{"compound": "NiPdZn2As2", "space_group": "P-4m2", "system": "+1.5% uniaxial strain along [100]", "method": "GGA-PBEsol", "calculated energy band gap [eV]": 0.0}
{"compound": "tetragonal SnZrTe₄", "space_group": "I4̄", "method": "HISS+SOC", "calculated energy band gap [eV]": 1.0}
{"compound": "hexagonal ordered Al₀.₇₅Ga₀.₂₅N", "space_group": "P6₃mc", "method": "evGW0@r²SCAN", "calculated energy band gap [eV]": 5.5, "observed": "Al0.75Ga0.25N (alloy, wurtzite, P63mc): band gap 5.25 eV (film, 300 K, deep-UV photoluminescence)"}
{"compound": "ZrSe2", "space_group": "I-42d", "method": "DD-r²SCANH", "calculated energy band gap [eV]": 2.8, "observed": "ZrSe2 (P-3m1): optical gap 1.2 eV (nominal composition, actually Se-deficient, optical measurements)"}
{"compound": "BaSrZn2O4", "space_group": "Pmn21", "method": "DD-RSH-CAM+SOC", "calculated energy band gap [eV]": 5.3}
{"compound": "orthorhombic TlScTe₃", "space_group": "Cmc2₁", "method": "HSE06+D3(BJ)", "calculated energy band gap [eV]": 0.3}
{"compound": "trigonal Ge₄PbC₃", "space_group": "P3m1", "system": "lattice parameters set to Ge₄SnC₃ values", "method": "r2SCAN meta-GGA", "calculated energy band gap [eV]": 0.0}
{"compound": "cubic CrV₃", "space_group": "Fm3̄m", "system": "lattice parameters set to V₃Mo values", "method": "r2SCAN meta-GGA", "remark": "doubtful", "calculated energy band gap [eV]": 0.0}
{"compound": "rhombohedral ordered In₀.₆Ga₀.₄As₀.₂Sb₀.₈", "space_group": "R3m", "system": "-2.25% strain applied along the [0001] axis", "method": "HISS+SOC", "calculated energy band gap [eV]": 0.3}
{"compound": "cubic TlLiNa₂Cl₆", "space_group": "Fm3̄m", "method": "HSE06 hybrid DFT", "calculated energy band gap [eV]": 3.0}
{"compound": "rhombohedral IrAgS₂", "space_group": "R3m", "system": "lattice parameters set to KIrS₂ values", "method": "HISS", "calculated energy band gap [eV]": 1.7}
{"compound": "tetragonal CoZn₃N", "space_group": "P4/mmm", "method": "DFT-LDA", "calculated energy band gap [eV]": 0.0}